Simulation summary

With LC-ωPBE, we obtain for PtSe2 (space group No. 164) (geometry: r2SCAN) a calculated least direct gap of 5.48 eV.
Calculations on BaTiSi3O9 (space group No. 188) (geometry: r2SCAN) with RPA yield a bulk modulus of 122 GPa. Measurements on it find a bulk modulus of 117.9 GPa (benitoite, low-pressure hexagonal, single crystal, single-crystal X-ray diffraction compression).
With r²SCAN0, we obtain for chalcopyrite CuInSe2 (space group I-42d) a formation energy of -0.70 eV per atom. Experimentally, it has a formation enthalpy of -200 kJ/mol.
Calculations on tetragonal Ni3P with r²SCAN+rVV10 yield a cohesive energy of 5.02 eV per atom.
With G0W0@HSE06, we obtain for Bi2O2Se (space group No. 139) (geometry: r2SCAN) a calculated band gap of 1.36 eV.
Calculations on Gd4GaSbS9 (space group No. 41) with PBE+D3 yield a calculated band gap of 1.66 eV. In experiments on it, the band gap is 2.41 eV (orthorhombic).
With HSE06 hybrid DFT, we obtain for In4(P2S6)3 (space group No. 14) a formation energy of -0.44 eV per atom.
With r²SCANh, we obtain for demicheleite-(I) (BiSI) (space group Pnma) a formation energy of -0.48 eV per atom. As measured, it has a formation enthalpy of -120 kJ/mol, or -0.42 eV per atom (at 298 K, by electromotive force measurements).
Calculations on K2ReH9 (space group No. 189) with r²SCAN0 yield a volume of 11.9 Å³ per atom. In experiments on K2ReH9 (P-62m), the volume is 12.30 Å³/atom (diffraction).
Calculations on W5B21 (space group No. 176) with AM05 yield an isotropic shear modulus of 254 GPa, an isotropic Young's modulus of 593 GPa and an isotropic Poisson's ratio of 0.169.
With DFT (PBE), we obtain for zircon-type LuVO4 (space group No. 141) a lattice constant a of 7.105 Å and a lattice constant c of 6.259 Å. In the lab, it shows a = 7, c = 6.21 Å (ZrSiO4 type).
With PBE+D3, we obtain for Cs3Bi2Br9 (space group No. 164) a volume of 38.9 Å³ per atom. As measured, it has a volume of 38.79 Å³/atom (diffraction).